First-principles data

- CdO (space group Fm-3m): optB86b-vdW calculated E_g 0.00 eV; vs experiment: optical gap 2.29 eV (polycrystal, direct, Burstein-shifted, electron concentration 0.9 to 1.6e20 cm-3, photocurrent quantum yield spectra)
- AlSc4N5 (space group R-3m), neutral O interstitial, 40-atom cell: r²SCAN+rVV10 calculated largest spacing between adjacent energy levels near the Fermi level 0.419 eV, calculated energy of the lowest unoccupied state relative to the highest occupied state 0.419 eV
- Mg₂ZnO₃(001) (space group C2/m), 17.0 Å thick: vdW-DF-C09 (remark: doubtful: it includes the strain energy of another functional's geometry) surface energy 1.88 J/m²
- rhombohedral Bi: PET-MAD-S 1.6 (machine-learned potential) atomic volume 36.8 Å³/atom; vs experiment: volume 35.38 Å³/atom (diffraction)